formula & space group & functional & remark & result & measured \\
\hline
orthorhombic CuGeO3 & Pmma & HSEsol & - & electronic permittivity 3.38 & electronic permittivity = 3 (along y) \\
DyFeO$_3$ & Pnma & RPBE & 4f moments left out & spin moment of Fe 3.61 μB & - \\
corundum-type Ti$_2$O$_3$ & - & r²SCAN & - & energy of formation -3.16 eV/atom & formation enthalpy = -1520.9 kJ/mol (β, 298 K) \\
andradite (Ca$_3$Fe$_2$Si$_3$O$_{12}$) & - & optB86b-vdW & - & lattice constant a 12.093 Å & a = 12.04 Å (garnet) \\
SbSeI & Pnma & HSE06+D3 & the highest polar mode's & TO phonon at Γ 224 cm⁻¹ & - \\
TlCl & Pm-3m & HSE06+D3 & D3 may have made this false; without LO-TO splitting & top optical phonon 56 cm-1 & zone-centre TO phonon = 60.4 cm⁻¹ (low temperature) \\
wolframite-type FeWO$_4$ & - & rVV10 & - & spin moment of Fe 3.27 μB & ordered moment = 4.75 μB (for Fe, at 30 K, by neutron diffraction, on a powder) \\
DyVO4 & I41/amd & PBE+U & - & isotropic shear modulus 49.9 GPa; isotropic Young's modulus 133 GPa; isotropic Poisson's ratio 0.329; elastic constant C11 230 GPa; elastic constant C12 45.1 GPa; elastic constant C13 83.0 GPa & C11 = 242 GPa (tetragonal I4_1/amd, 298 K, Brillouin scattering), C12 = 50 GPa (tetragonal I4_1/amd, 298 K, Brillouin scattering) \\
KNbO$_3$ & Pm-3m & AM05 & - & calculated least direct gap 2.17 eV & - \\
L12 Zr$_3$Al & - & r²SCAN0 & - & net moment 0.00 μB/atom & - \\
NbF$_5$ & C2/m & PBE0 & it relaxed far from the starting structure & volume 19.2 Å³/atom & volume = 14.72 Å³/atom (diffraction) \\
orthorhombic EuMnO$_3$ & - & rVV10 & - & volume 11.5 Å³/atom & volume = 11.67 Å³/atom (diffraction) \\